compound  space group  case  measured  method  remark  result
Be2C4Hf3(0001) slab  R-3m, No. 166  -  -  r2SCAN  -  γ_surf 1.98 J m⁻²
Ca3SnTe4(2 1 0) slab  Pm-3m, No. 221  -  -  r2SCAN+rVV10  -  γ_surf 0.60 J m⁻²
BePRu  Pnma, No. 62  -  -  time-dependent r2SCAN  -  energy of the dominant peak in the electron energy-loss spectrum from time-dependent DFT 24.0 eV
AlAs4GeMgTl  I-4, No. 82  -  -  r2SCAN+rVV10  -  formation enthalpy -0.30 eV/atom
AlLaO6Te  P312, No. 149  -  -  r2SCAN  -  ρ 5.54 g/cm³; decomposition energy ΔEd (compound minus competing phases) -25 meV atom⁻¹; energy of cohesion 5.57 eV/atom
Ga3NO3  P63/m, No. 176  -  -  HSE06  -  highest Γ-point phonon frequency without LO–TO splitting (HSE06) 857 cm⁻¹; band strength A of the most intense infrared absorption with the HSE06 hybrid functional 2250 km/mol per formula unit; HSE06 total integrated infrared absorption intensity per unit volume 51.26 km/mol per Å³; strongest IR line intensity normalized to the sum of all IR intensities, calculated with HSE06 48 %; frequency ω of the mode with the highest IR intensity at the HSE06 level 626 cm⁻¹
tungsten(IV) oxide  I4/m, No. 87  spin-unpolarized  WO2 (P21/c): density = 11.05 g/cm³  HSE06  -  calculated Eg^dir 1.74 eV; ρ 9.56 g/cm³
rutile MoO2  P42/mnm  -  -  r2SCAN+U  -  largest atomic magnetic moment 1.24 Bohr magnetons; magnetisation μ0M 0.67 T; magnitude of the spin polarisation P at the Fermi energy 100 %; energy of the lowest non-ferromagnetic order relative to the ferromagnetic state 95.5 meV per magnetic atom
GaO  P42/m  temperature: 300  -  r2SCAN  -  largest principal value of the r2SCAN BTE lattice thermal conductivity tensor at room temperature 45.09 W m-1 K-1; mean κ_lat at room temperature with no phonon–isotope scattering (r2SCAN phonon BTE) 27.12 W m-1 K-1; 4-phonon to total scattering rate ratio for heat-carrying modes (phonon BTE, r2SCAN, 300 K) 6.8 %; cutoff MFP giving half of the total lattice thermal conductivity at room temperature by the BTE with the r2SCAN meta-GGA 95.7 nm; a-axis lattice thermal conductivity at room temperature (r2SCAN, phonon BTE) 17.19 W m-1 K-1; lattice contribution to the thermal conductivity along b at room temperature (Boltzmann transport, r2SCAN meta-GGA) 17.19 W m-1 K-1
GeLi3Rh3Sn2TiZr2  I-4m2, No. 119  -  -  r2SCAN+rVV10  -  formation enthalpy -0.79 eV/atom
BaRbSb  F-43m, No. 216  -  -  r2SCAN  -  bulk modulus B 20 GPa
Sb2Te5  P-3m1  -  -  rev-vdW-DF2  -  formation enthalpy 0.05 eV/atom
ordered Sr1.5Ca1.5Sn0.5Ge0.5S4  R3m, No. 160  -  -  HSE06  -  calculated energy band gap 1.61 eV
Cu6Ga5Mn13Te24  C222, No. 21  -  -  r2SCAN+rVV10  -  shear modulus μ 15 GPa; elastic modulus 41 GPa
BiNaSnZn  P212121, No. 19  -  -  HSE06  without spin-orbit coupling  calculated energy band gap 0.33 eV
CsN6ReSiW(1 1 0) slab  I41/a, No. 88  -  -  r2SCAN  -  γ_surf 1.31 J m⁻²
GaPSi2  I-42d, No. 122  -  -  r2SCAN  -  ρ 3.26 g/cm³; energy of cohesion 3.96 eV/atom
Ba2O16Te7  P2, No. 3  -  -  HSE06  -  calculated energy band gap 2.73 eV
1T-tin(IV) selenide  P-3m1, No. 164  temperature: 300  thermal conductivity = 6.9 W/(m K) (single crystal, in the basal plane, 300 K, laser flash)  HSE06+D3  -  lattice contribution to the thermal conductivity at room temperature, maximum over all directions (Boltzmann transport, HSE06) 9.55 W m-1 K-1; isotropic average of κl at room temperature in the absence of isotopic disorder (HSE06 Boltzmann transport calculation) 7.20 W m-1 K-1; four-phonon scattering fraction for heat-carrying phonons at room temperature (BTE, HSE06) 4.5 %; Λ at κ_cum/κL = 0.5 (HSE06 phonon BTE, 300 K) 30.0 nm; 300 K lattice thermal conductivity (LTC) along a from the Peierls–Boltzmann equation using HSE06 9.55 W m-1 K-1; bb component of the lattice thermal conductivity tensor at room temperature (BTE with HSE06 force constants) 9.55 W m-1 K-1
arsenic(III) selenide  C2/m, No. 12  -  As2Se3 (phase not stated): thermal conductivity = 1.4 W/(m K) (298 K)  Boltzmann equation in r2SCAN+rVV10  -  Wigner coherence term as a fraction of the total lattice thermal conductivity at room temperature (r2SCAN, Boltzmann transport) 15.59 %; lattice thermal conductivity anisotropy ratio κ_max/κ_min at room temperature (BTE, r2SCAN) 3.92; minimum over directions of the lattice thermal conductivity κl at room temperature from r2SCAN Boltzmann transport 0.61 W m-1 K-1; average relative linewidth ⟨Γ/ω⟩ at room temperature from the r2SCAN phonon Boltzmann equation 4.87 %; mean κ_lat at room temperature obtained by solving the phonon Boltzmann equation with r2SCAN force constants 1.35 W m-1 K-1
Ba4Bi3CdO12  R-3c, No. 167  wavelength: 555, thickness: 200  -  r2SCAN  -  lowest plasma energy ħω_p over all polarisations 2.40 eV; median-to-maximum ratio of the plasma frequencies along the three principal axes 0.96; width of the transparency window above the lowest plasmon 0.95 eV; reflectivity at 555 nm 18 %; plasmonic figure of merit −ε′/ε″ at 555 nm 0.00; lightness L* 48
cubic trizirconium tetranitride  -  -  density = 7.15 g/cm³ (cubic (c-Zr3N4))  r2SCAN  -  ρ 7.04 g/cm³; decomposition energy ΔEd (compound minus competing phases) 61 meV atom⁻¹; energy of cohesion 6.92 eV/atom
GaAlGeSiAs2  P3m1  -  -  r2SCAN  -  cell volume per atom 22.4 A^3/atom
AgNa5O18P6  P1, No. 1  -  -  r2SCAN+rVV10  -  ρ 3.07 g/cm³; decomposition energy ΔEd (compound minus competing phases) 5 meV atom⁻¹; energy of cohesion 5.03 eV/atom